{"compound": "BaHfSn2O7", "space_group": "Imma", "system": "on the lattice of BaHfTi2O7", "method": "r2SCAN", "⟨dNN⟩ [Å]": 2.050, "⟨dNN⟩ (Sn site, 6-fold coordination) [Å]": 2.022}
{"compound": "ordered Si0.5Ge0.5", "space_group": "No. 187", "method": "PET-OMat-S (machine-learned potential)", "lowest zone-centre optic mode frequency (negative when imaginary) [cm-1]": 75.78}
{"compound": "N3 Na3 W1", "space_group": "No. 9", "system": "under biaxial strain of +1% in the (010) plane", "method": "PBEsol", "electron effective mass m* [m0]": 0.76}
{"compound": "HfS2 (hafnium disulphide)", "system": "two-dimensional crystal", "method": "LDA", "⟨dNN⟩ [Å]": 2.511, "z_max − z_min of the atomic positions [Å]": 2.877, "lattice parameter a [Å]": 3.564, "⟨dNN⟩ (Hf site, 6-fold coordination) [Å]": 2.511}
{"compound": "PbZrO3 (lead zirconium oxide)", "space_group": "No. 62", "system": "uniaxial strain ε = +1% along [010]", "method": "PBEsol", "strain energy per atom [meV atom⁻¹]": 0.671, "uniaxial stress (tension positive) [GPa]": 1.809}
{"compound": "Fe7W", "space_group": "Im-3m", "method": "PW91", "volume per atom [Å^3/atom]": 12}
{"compound": "LiZn2O3", "space_group": "C2/c", "system": "-0.8% uniaxial strain along [010]", "method": "r2SCAN", "remark": "doubtful", "average DOS within approximately ±0.4 eV of the Fermi level [states/eV per atom]": 0.563}
{"compound": "Ba3 Mo1 O9 V2", "space_group": "No. 1", "method": "PBE+U", "net spin moment [Bohr magnetons per atom]": 0.3}
{"compound": "H1 I1 V1", "space_group": "No. 194", "system": "under 4 GPa pressure", "method": "AM05", "net spin moment [Bohr magnetons per atom]": 1.0}
{"compound": "H4 Mg1 O4 Zn1", "space_group": "No. 12", "system": "uniaxial strain ε = -0.75% along [010]", "method": "PBE+D3(BJ)", "strain energy per atom [meV atom⁻¹]": 0.192, "uniaxial stress (tension positive) [GPa]": -1.018}
{"compound": "Ga1 In1 S1 Se1", "space_group": "No. 187", "system": "under biaxial strain of +1.5% in the (0001) plane", "method": "r²SCAN+D4", "calculated E_gap [eV]": 0.9}
{"compound": "Nb1 O8 Ta1 V2", "space_group": "No. 12", "system": "+3% [100] uniaxial strain, lateral dimensions fixed", "method": "PBE", "calculated E_gap [eV]": 0.0}
{"compound": "Bi1 Sb1 Se3", "space_group": "No. 9", "system": "under biaxial strain of -2% in the (100) plane", "method": "revPBE", "calculated E_gap [eV]": 0.7}
{"compound": "Li2 Nb1 O6 Ta1", "space_group": "No. 146", "system": "shear strain of +1.5% between the [11-20] and [0001] directions", "method": "LDA", "electron effective mass m* [m0]": 1.12}
{"compound": "ordered In0.5Ga0.5P", "space_group": "No. 43", "method": "GFN1-xTB (tight binding)", "volume per atom [Å^3/atom]": 24}
{"compound": "Nb1 Ru2 Ti1", "space_group": "No. 225", "system": "under 5 GPa pressure", "method": "PBEsol", "lattice parameter a [Å]": 6.146, "mass density [g/cm³]": 9.809, "⟨dNN⟩ [Å]": 2.661, "shortest Nb–neighbor distance in the first coordination shell [Å]": 2.661, "longest Nb bond length in the first coordination shell [Å]": 2.661, "relative change in volume ΔV/V0 [%]": -1.937}
{"compound": "Ag2 Li1 Pb1", "space_group": "No. 225", "system": "lattice fixed to that of LiAg2Sn", "method": "PBE", "lowest zone-centre optic mode frequency (negative when imaginary) [cm-1]": 91.76}
{"compound": "Al1 Nb2", "space_group": "No. 194", "method": "PW91", "ΔHf [eV atom⁻¹]": -0.2}
{"compound": "Cu2 Ta1 Zr1", "space_group": "No. 51", "method": "PET-OMat-S (machine-learned potential)", "ΔHf [eV atom⁻¹]": 0.0}
{"compound": "Al2 Ca1 O6 Zr1", "space_group": "No. 155", "method": "HSE06@PBE", "calculated E_gap [eV]": 5.7}
{"compound": "BaSnHf2O6", "space_group": "P4/mmm", "method": "PBEsol", "lowest zone-centre optic mode frequency (negative when imaginary) [cm-1]": -130.6}
{"compound": "Li2 Si1", "space_group": "No. 166", "system": "uniaxial strain ε = -3% along [0001]", "method": "PBE", "average DOS within approximately ±0.2 eV of the Fermi level [states/eV per atom]": 0.197}
{"compound": "ordered Mg0.75Zn0.25O", "space_group": "No. 166", "system": "uniaxial strain ε = +1% along [11-20]", "method": "PBE", "lowest zone-centre optic mode frequency (negative when imaginary) [cm-1]": 108.5}
{"compound": "Ni1 Ru1", "space_group": "No. 123", "system": "lattice fixed to that of NiCu", "method": "revPBE", "average DOS within approximately ±0.2 eV of the Fermi level [states/eV per atom]": 1.263, "mean carrier speed at the Fermi energy [10⁵ m/s]": 3.969, "maximum site-projected spin moment [Bohr magnetons]": 0.000}
{"compound": "Hf1 Pt1 Se4", "space_group": "No. 10", "method": "PET-OMAD-S+D3(BJ) (machine-learned potential)", "volume per atom [Å^3/atom]": 21}
{"compound": "Pt1 S2 Se2 Zr1", "space_group": "No. 10", "method": "PBE+D3(BJ)", "remark": "without LO-TO splitting", "top zone-centre optical mode [cm-1]": 311}
{"compound": "As1 Hg1 N1 Si1", "space_group": "No. 156", "method": "PBE", "volume per atom [Å^3/atom]": 19}
{"compound": "CoCu", "space_group": "P-6m2", "method": "optB86b-vdW", "net spin moment [Bohr magnetons per atom]": 0.8}
{"compound": "GaP (gallium(III) phosphide)", "space_group": "No. 166", "system": "under biaxial strain of -0.75% in the (0001) plane", "experimental value": "unstrained GaP (F-43m): electronic permittivity 8.9 (far-infrared ellipsometry); unstrained GaP (sphalerite, F-43m): refractive index 3.37", "method": "PBEsol", "remark": "doubtful", "⟨ε∞⟩": 12.58, "long-wavelength refractive index n∞ averaged over polarisation directions": 3.547}
{"compound": "Mo1 Sb2", "space_group": "No. 58", "system": "lattice fixed to that of CrSb2", "method": "PBEsol", "average DOS within approximately ±0.4 eV of the Fermi level [states/eV per atom]": 0.797}
{"compound": "Bi2S3", "system": "sheet, -1% biaxial strain in its plane", "method": "WC", "ionization potential [eV]": 6.6}
{"compound": "S2 Se1 Zn3", "space_group": "No. 156", "system": "under biaxial strain of +1.5% in the (0001) plane", "method": "optB88-vdW", "electron effective mass m* [m0]": 0.14}